Calculated properties

* Ge4PbSi10Sn (#38): SevenNet-0 (machine-learned potential) volume 23.0 Å³/atom
* MoNi2Ru2 (#107): SevenNet-0 (machine-learned potential) volume 13.1 Å³/atom
* CdTe (cadmium(II) telluride) (#61): Stillinger-Weber (force field) volume 36.9 Å³/atom; vs experiment: CdTe (F-43m): volume = 34.01 Å³/atom (diffraction)
* ordered Sn0.25Ge0.75S0.5Se0.5 (#160): DFT-PBEsol volume 21.7 Å³/atom